Computed values

KNaMg₂F₆ in Fm-3m, cubic was studied in HSE, where its computed direct gap E_g^dir equals 8.79 eV.

AlHS₂ in Cmc2₁, orthorhombic was studied in HSE, where its computed direct gap E_g^dir equals 2.83 eV.

Within HSE, Cs₂GeBr₄ in I4/mmm, tetragonal is found to have a computed direct gap E_g^dir of 1.79 eV.

Within HSE, SrMoF6 in Fm-3m is found to have a computed direct gap E_g^dir of 2.29 eV.

Within HSE, CaCuO₂ in P4/mmm, tetragonal is found to have a computed direct gap E_g^dir of 3.07 eV.

Within HSE, Hg₂TeAt₂ in P3, trigonal is found to have a computed direct gap E_g^dir of 1.21 eV.

PbScF₅ in P4/nmm, tetragonal was studied in HSE, where its computed direct gap E_g^dir equals 6.82 eV.

Within HSE, RbNaSiF₆ in F-43m, cubic is found to have a computed direct gap E_g^dir of 9.57 eV.

Mn₂FeWO₆ in R3, rhombohedral was studied in r²SCAN, where its computed direct gap E_g^dir equals 0.55 eV.

Within HSE, IrTeCl in C2/m is found to have a computed direct gap E_g^dir of 1.79 eV.

Within HSE, Ba2Si5Se12 in P1 is found to have a computed direct gap E_g^dir of 2.54 eV.

Tl₄ZrO₄ in P4₂/m, tetragonal was studied in HSE, where its computed direct gap E_g^dir equals 2.18 eV.

Within PBE0, KBrF4 in I4/mcm is found to have a computed direct gap E_g^dir of 6.09 eV, a density of 2.94 g/cc and an E_hull (compound itself excluded from the hull) of -75 meV atom⁻¹.

Cs₃Au₃SbAs in P2₁/m, monoclinic was studied in HSE, where its computed direct gap E_g^dir equals 1.87 eV.

Within r²SCAN, Na₂AgF₆ in P4₂/mnm, tetragonal is found to have a computed direct gap E_g^dir of 0.52 eV.

Within HSEsol, NaMgAs in P4/nmm is found to have a computed direct gap E_g^dir of 1.78 eV, a density of 3.00 g/cc and an E_hull (compound itself excluded from the hull) of -97 meV atom⁻¹.

TcGa2Ge in Pmn21 was studied in r²SCAN, where its computed direct gap E_g^dir equals 0.44 eV.

When CdF2 (Fm-3m) is measured, the smallest direct gap is 8.4 eV. fluorite CdF₂ in Fm-3m, cubic was studied in HSE, where its computed direct gap E_g^dir equals 5.83 eV.

CaThF₆ in Fm-3m, cubic was studied in PBE0, where its computed direct gap E_g^dir equals 9.90 eV, its density equals 3.53 g/cc and its E_hull (compound itself excluded from the hull) equals 49 meV atom⁻¹.

Hg₂O in C2/c, monoclinic was studied in r2SCAN+rVV10, where its computed direct gap E_g^dir equals 0.80 eV.

In the lab, Rb2PtI6 (Fm-3m) shows a band gap of 1.33 eV (powder). vacancy-ordered double perovskite Rb₂PtI₆ was studied in HSE, where its computed direct gap E_g^dir equals 1.21 eV.

LiBiF₆ in R-3, rhombohedral was studied in HSE, where its computed direct gap E_g^dir equals 5.23 eV.

Within HSE, AuCl in I4₁/amd, tetragonal is found to have a computed direct gap E_g^dir of 2.14 eV.

Within HSE, AgSbSe₂ in R-3m, rhombohedral is found to have a computed direct gap E_g^dir of 0.96 eV.